Al3NAs2 [I-4m2], +1.5% strain along the [110] axis, no transverse cell relaxation by AM05 -> calculated smallest direct gap 0.256 eV
Ca2BiNbO6 [C2/m] by HSE06 -> calculated smallest direct gap 3.133 eV
Al2GaAs3 [R3] by MACE-MPA-0 (machine-learned potential) -> Γ-point frequency of the computational cell's topmost phonon branch 326.4 cm⁻¹
YAu [Cmcm] by PBEsol -> average volume per atom 23.1 Å^3/atom [experiment: YAu (Pm-3m): volume = 22.54 Å³/atom (diffraction)]
CoNi5 [P-6m2] by PBEsol -> C13 138.0 GPa, C33 421.3 GPa, C44 73.28 GPa, largest local spin magnetic moment μ_spin 1.732 μ_B, Poisson's ratio (Hill) 0.316, longitudinal sound velocity vl (polycrystalline) 6.193 km/s
NaCaScF6 [P3] by r2SCAN (remark: without LO-TO splitting) -> highest-frequency Γ mode without LO–TO splitting 457 cm⁻¹
MgPt2Al [P4/mmm] by LDA -> average volume per atom 14.5 Å^3/atom
Zr2Sn [I4/mcm] by r2SCAN -> frequency of the lowest Γ-point optical mode (negative values denote imaginary frequencies) 70.34 cm⁻¹
ZrMoSiGe [Pmm2] by HSE06 -> density of electronic states g(E) within roughly 0.2 eV on either side of the Fermi level 0.455 states/eV per atom
InPdAu6 [I4/mmm] by r2SCAN -> frequency of the lowest Γ-point optical mode (negative values denote imaginary frequencies) 45.00 cm⁻¹
CaAu4P2 [R-3m] by r2SCAN -> average volume per atom 19.0 Å^3/atom
LiAg3I4 [I-42m], +1% (001) biaxial strain by GFN1-xTB (tight binding) -> strain energy per atom 0.535 meV per atom, average in-plane stress (tensile positive) 0.257 GPa
NaLi2VS2Se2 [Cmm2] by r2SCAN+D3(BJ)-ATM -> effective mass of electrons 2.00 m_0
SrPdF6 [Fm-3m], +2% biaxial strain in the (001) plane by r2SCAN -> strain energy per atom 6.376 meV per atom, average in-plane stress (tensile positive) 2.386 GPa
Hf3C2N [I4/mmm] by PBEsol (remark: doubtful: two programs disagree under PBEsol) -> bulk elastic modulus 262 GPa
Mg2CdTeO6 [R3] by SevenNet-l3i5+D3(BJ) (machine-learned potential) -> C44 45.31 GPa, Poisson's ratio (Hill) 0.318, longitudinal sound velocity vl (polycrystalline) 6.100 km/s, S-wave velocity of the polycrystalline material 3.151 km/s, θD from elastic constants 463.5 K
Mg2Si2P2SbAs [P1] by PBEsol+SOC (remark: doubtful: it includes the strain energy of another functional's geometry) -> ΔEf -0.26 eV per atom
VSCl [C2/m] by PBEsol -> density of electronic states g(E) within roughly 0.2 eV on either side of the Fermi level 0.554 states/eV per atom, spin polarisation near the Fermi level -27.47 %, largest local spin magnetic moment μ_spin 0.506 μ_B
YSi2 [P6/mmm], +0.8% uniaxial strain along [0001] by LDA -> frequency of the lowest Γ-point optical mode (negative values denote imaginary frequencies) 122.1 cm⁻¹
Zn6MgS6Se [R3m] by PBEsol -> calculated bandgap 1.68 eV
Li3InAg2At6 [P31m] by r2SCAN -> ρ_calc 5.454 g/cm^3, average distance from each atom to its closest neighbor 2.931 angstrom, cell length a 8.497 angstrom, cell parameter along the c axis 7.846 angstrom, mean In-site bond distance (CN = 4) 3.435 angstrom
Pb2HgO2I2 [C2/m] by r2SCAN+rVV10 -> frequency of the lowest Γ-point optical mode (negative values denote imaginary frequencies) 45.49 cm⁻¹
Zr3ZnC [Pm-3m] by r2SCAN-L -> ΔEf -0.48 eV per atom
Sn5C [P-6m2] by r2SCAN -> average volume per atom 28.6 Å^3/atom